DFT results

With DFT (PBEsol), we obtain for Ag$_5$BiCl$_2$S$_4$ (space group No. 38) a lowest zone-centre optic mode frequency (negative when imaginary) of 28.68 1/cm.
Calculations on C$_3$Ge$_2$Si$_5$ (space group No. 119) (at 6 GPa) with DFT (PBE) yield a (V − V$_0$)/V$_0$ of -4.113 %.
Calculations on AuCuGe$_2$Zn$_2$ (space group No. 160) with DFT (PBE) yield a N(E) within ~0.2 eV of E$_F$ of 0.320 states/eV per atom.
With PBE+D3(BJ), we obtain for MgCuPCl (space group R3m) a N(E) within ~0.2 eV of E$_F$ of 0.268 states/eV per atom and an average Fermi velocity of 6.148 10⁵ m/s.
With DFT (PBE), we obtain for Fe$_2$IrOsTa$_4$ (space group No. 166) (-1.2% uniaxial strain along [0001]) a net spin moment of 0.45 μB/atom.
Calculations on AgCuPd$_2$ (space group No. 12) (on the lattice of Pd2AuAg) with PW91 yield a calculated energy gap of 0.00 eV.
With r2SCAN+SOC, we obtain for SnGa (space group P63mc) a density of states at the Fermi energy of 0.453 states/eV per atom and an average Fermi velocity of 8.062 10⁵ m/s.
As measured, CuSnTi (P63mc) has a = 4.397, c = 6.017 Å (powder). Calculations on CuSnTi (space group No. 186) with DFT (PBEsol) yield a ρ of 7.778 g cm⁻³, a mean nearest-neighbour distance of 2.627 Å, a cell parameter a of 4.356 Å, a c lattice constant of 5.980 Å and a mean bond length between the Ti site and its 14 nearest neighbours of 2.937 Å.
Calculations on O$_4$SiSn (space group No. 4) (+1.6% biaxial strain in the (100) plane) with DFT (PBE) yield a maximum first-shell bond length around silicon of 1.642 Å and a strain along the (100) plane normal of -1.365 %.
Calculations on HfO$_4$Zr (space group No. 65) with DFT (PBE) yield a maximum first-shell bond length around hafnium of 2.100 Å.
Calculations on Pb$_4$SnTe$_5$ (space group No. 12) with GFN1-xTB (tight binding) yield a volume per atom of 29.0 Å^3/atom.
With DFT (PBEsol), we obtain for Ga$_2$NiPt$_4$Re (space group No. 166) (remark: doubtful) a largest local magnetic moment (spin contribution) of 1.039 μB.
With DFT (r2SCAN), we obtain for As$_3$Nb$_4$P (space group No. 5) (-0.8% biaxial strain in the (010) plane) a maximum first-shell bond length around niobium of 2.624 Å and a strain along the (010) plane normal of 0.758 %.
When NY (Fm-3m) is measured, the volume is 14.65 Å³/atom (diffraction). Calculations on NY (space group No. 187) with PET-MAD-S 1.6 (machine-learned potential) yield a volume per atom of 14.7 Å^3/atom.
With optB86b-vdW, we obtain for CuZn (space group Pm-3m) (on the lattice of AuZn) a N(E) within ~0.2 eV of E$_F$ of 0.282 states/eV per atom and an average Fermi velocity of 13.24 10⁵ m/s.
Calculations on AlInO$_6$Sc$_2$ (space group No. 146) with DFT (PBEsol) yield a volume per atom of 11.0 Å^3/atom.
Measurements on BiK3 (P63/mmc) find a volume of 45.17 Å³/atom (diffraction). With DFT (PBE), we obtain for hexagonal BiK$_3$ (space group No. 194) a volume per atom of 43.4 Å^3/atom.
With DFT (PBEsol), we obtain for ilmenite NaO$_3$Sb an ε$_s$ of 7.8.
Calculations on an ultrathin sheet of PtS$_3$SeTa (-1% biaxial strain in its plane) with DFT (PBEsol) yield a N(E) within ~0.2 eV of E$_F$ of 0.602 states/eV per atom, an elastic strain energy of 2.296 meV per atom and a mean in-plane stress (σ$_{xx}$ + σ$_{yy}$)/2 (negative in compression) of -0.983 N/m.
Calculations on GaLaO$_6$Sc$_2$ (space group No. 146) with DFT (PBE) (remark: doubtful) yield a hole conductivity effective mass (directional harmonic mean) of 2.004 m0.
With EAM (force field), we obtain for Fe$_2$PdPt (space group No. 47) a K$_0$ of 187 GPa.
With DFT (PBE), we obtain for Ge$_2$NiPd (space group No. 31) (-2.4% biaxial strain in the (010) plane, other dimensions held) a N(E) within ~0.2 eV of E$_F$ of 0.271 states/eV per atom, an elastic strain energy of 16.83 meV per atom and an average of the two in-plane principal stresses (tension taken as positive) of -7.400 GPa.
With rSCAN, we obtain for half-Heusler LuPtBi (space group F-43m) a N(E) within ~0.2 eV of E$_F$ of 0.039 states/eV per atom.
Calculations on In2GeHfO7 (space group Cm) with DFT (PBEsol) yield an electron effective mass m* of 0.37 m0.